First-principles data

formula	symmetry	system	theory	V/N [Å³ per atom]	experiment
baddeleyite-type titanium dioxide	P21/c, no. 14	-	SevenNet-0 (machine-learned potential)	9.9	volume 8.68 Å³/atom (diffraction)
ordered W0.25Mo0.75Te2	Pmm2, no. 25	uniaxial strain ∥ [001]: +1%	rev-vdW-DF2	25.5	-
lithium niobite (LiNbO2)	P3m1, no. 156	-	SevenNet-l3i5 (machine-learned potential)	10.6	LiNbO2 (P63/mmc): volume 9.66 Å³/atom (diffraction)
orthorhombic CuSrO2	-	ε_biax = -0.5% in the (001) plane	DFT-PBE	14.6	-
wurtzite InP	P63mc	-	WC	25.3	InP (F-43m): volume 25.27 Å³/atom (diffraction)
ordered In0.875Ga0.125As0.125Sb0.875	R3m, no. 160	-	DFT-PBE	34.9	-
GaScYN3	P3m1, no. 156	-	MACE-MPA-0 (machine-learned potential)	11.9	-
ordered Ge0.5Si2.5N4	I-4, no. 82	-	SevenNet-l3i5 (machine-learned potential)	10.0	-
SnGe9Si6	P3m1	-2.4% biaxial strain in the (0001) plane	DFT-PBE	22.3	-
Ga5InP2As4	Pm, no. 6	-	DFT-PBE	23.8	-
K3B2Nb3O12	P31m, no. 157	ε_biax = +1.6% in the (0001) plane	DFT-PBEsol	13.4	unstrained K3B2Nb3O12 (P31m): volume 13.16 Å³/atom (diffraction)
AlBNAs	P-6m2, no. 187	uniaxial strain ∥ [11-20]: +1%	PBE+D3(BJ)	15.0	-
CoFe	Cmmm	-	DFT-PBE	11.4	CoFe (Pm-3m): volume 11.66 Å³/atom (diffraction)
ZrPbO2Se	P4/mmm, no. 123	pressurized to 5 GPa	DFT-PBEsol	17.8	-
hexagonal FeInO3	-	-	MACE-MPA-0 (machine-learned potential)	12.4	volume 11.67 Å³/atom (296 K, diffraction)
trigonal lithium niobate	-	uniaxial strain ∥ [0001]: -1.6%	DFT-PBEsol	10.4	unstrained LiNbO3 (R3c): volume 10.62 Å³/atom (300 K, diffraction)